According to DFT-r2SCAN, TbBO3 (space group R-3c) has a formation energy of -3.3 eV/atom.
According to DFT-r2SCAN, La2Pd11Ga3Th4O10 (space group P4mm) has a calculated band gap of 0.0 eV.
At the DFT-r2SCAN level, tetragonal perovskite TiSnO3 (space group P4mm, No. 99) shows a formation energy of -2.5 eV/atom.
According to r2SCAN+U, LiNiCr(PO4)2 (space group Pc) has a free path beyond which half of the heat is carried at 300 K by the Boltzmann equation in r2SCAN+U of 39.3 nm and a share of the heat-carrying phonons' scattering that is by four-phonon collisions at 300 K by the Boltzmann equation in r2SCAN+U of 7.1 %.
At the DFT-r2SCAN level, γ-BiB3O6 shows a bulk modulus of 145 GPa. In the lab, BiB3O6 (C2) shows a bulk modulus of 38 GPa (high-pressure powder XRD).
At the DFT-r2SCAN level, the (321) surface of Cs2Zn3Sn2 (space group I213) (remark: may be polar) shows a surface energy of 0.3 J/m2.
At the DFT-r2SCAN level, CaIn2SnN4 (space group I-42m, No. 121) shows a shear modulus of 43 GPa and a Young's modulus of 115 GPa.
At the MPB, on r2SCAN with the gap of HSE06 level, AgAlSi2P4 (space group I-42m) shows a least pitch of two waveguides at 1550 nm of 1105 nm.
According to DFT-HSE06, CaZn2Ti2Nb2O12 (space group R-3, No. 148) has a static dielectric constant of 26.
According to r2SCAN+U, with HSE06's ε∞, La4Ni2ZrTiO12 (space group P-1, No. 2) has a highest vibration at Γ, with the longitudinal shift of 752 cm⁻¹.
At the DFT-r2SCAN level, SrCrRhO4 (space group Pnma, No. 62) shows a volume of 11 Å³/atom.
At the r2SCAN+rVV10 level, HgIn2Se2 (space group P-6m2, No. 187) shows a net magnetic moment of 0.0 μB/atom.
At the r2SCAN+U level, WOF3 (space group P2_12_12_1, No. 19) shows a largest atomic moment of 0.42 μB, a magnetisation of 0.00 T and a lead of parallel spins over the best other order of -3 meV per magnetic atom.
According to r2SCAN+U, BaCrP2O7 (space group P-1, No. 2) (remark: the crystal is unstable) has an energy given off in reacting with ice of 1.04 eV per molecule.
At the DFT-HSE06 level, AgCd2AlSe4 (space group I-42m, No. 121) shows a calculated band gap of 1.9 eV.
According to DFT-r2SCAN, monoclinic tridymite (SiO2) (space group Cc) has a formation energy of -3.0 eV/atom. Experimentally, SiO2 (phase not stated) has a formation enthalpy of -908.3 kJ/mol (298 K).